DFT results

* ilmenite silver antimonate [R-3, #148]: DFT (PBE) (remark: doubtful: the gap is so narrow that the bands may be crossed or inverted) calculated band gap 0.14 eV; vs experiment: band gap 2.5 eV (ilmenite, ceramic, 300 K, spectroscopic ellipsometry)
* 1T-niobium diselenide, (0001) in-plane biaxial strain of -3%, no out-of-plane cell relaxation: DFT-LDA calculated band gap 0.00 eV; vs experiment: unstrained NbSe2 (2H, P63/mmc): band gap 0 eV (a metal, no gap)
* 2H-tin disulfide, (0001) in-plane biaxial strain of +1%, no out-of-plane cell relaxation: HSE06@PBE calculated band gap 1.96 eV; vs experiment: SnS2 (P-3m1): band gap 2.1 eV (n-type)
* CuCo2CrO4 [C2/m], +0.5% biaxial strain in the (001) plane: DFT (PBEsol) calculated band gap 0.00 eV